How well do first-principles methods describe Ca(NH3)(H5BN)2 (P21/c)?

Volume. Calculations give 8.17 Å³/atom with r2SCAN+rVV10. In the lab it is 8.99 Å³/atom (298 K, diffraction).